DFT results

| Crystal | Space group | Case | Functional | Remark | Result | expt. |
|---|---|---|---|---|---|---|
| La4Zr3O12 | R-3 | - | TPSS | doubtful: it includes the strain energy of another functional's geometry | E_f -3.52 eV per atom | - |
| Rh5B4 | P63/mmc | ε_[11-20] = -1.5%, uniaxial | r²SCAN | - | E(ε) − E(0) 1.518 meV atom⁻¹; uniaxial normal stress (compression negative) -3.047 GPa | - |
| CdNi2O4 | Fd-3m | no spin | PBEsol | doubtful | DOS near EF (about ±0.4 eV) 0.792 states/eV per atom | - |
| Al7Ni3 | Im-3m | - | EAM (force field) | without LO-TO splitting | ω_max(Γ) 323 cm-1 | - |
| Zr3HfO8 | Immm | - | PBE | - | atomic volume 13.0 Å³ per atom | - |
| B2NAs | P-4m2 | ε_[001] = -0.5%, uniaxial | PET-OMat-S (machine-learned potential) | - | atomic volume 9.7 Å³ per atom | - |
| alpha-SnS | Pnma | -0.5% uniaxial strain along [001] | revPBE | - | harmonic mean of the directional hole effective masses 0.277 m_e | unstrained SnS (orthorhombic, Pnma): hole mass = 0.95 m_e (density-of-states) |
| Pb2HfTiO6 | P4/mmm | at 8 GPa | TPSS | - | theoretical electronic band gap 1.69 eV | - |
| Cr2YRbO6 | P4/mmm | ferromagnetic (001) planes stacked antiferromagnetically | HSE06 | - | theoretical electronic band gap 0.00 eV | - |
| SnSi3C2Ge2 | Pmm2 | - | PBEsol | - | E_f 0.28 eV per atom | - |
| In6P5As | Cm | - | GFN1-xTB (tight binding) | - | B0 52 GPa | - |
| VTiO4 | Cmmm | [001] axis strained by +1%, remaining dimensions unchanged | PW91 | - | theoretical electronic band gap 0.00 eV | - |
| HfSe2 | P21/c | biaxially strained by +2% in the (100) plane | PBEsol | - | theoretical min. direct gap 0.761 eV | unstrained HfSe2 (1T, P-3m1): smallest direct gap = 2.02 eV (reflectivity) |
| SnHf2SiO8 | I-4m2 | biaxially strained by +3% in the (001) plane | PBE | - | atomic volume 12.7 Å³ per atom | - |
| Zr2SrBaO6 | P4/mmm | - | PBE0@PBE | - | theoretical min. direct gap 5.911 eV | - |
| RbH8InN4 | P4/n | - | PBEsol | doubtful | harmonic mean of the directional hole effective masses 3.106 m_e | - |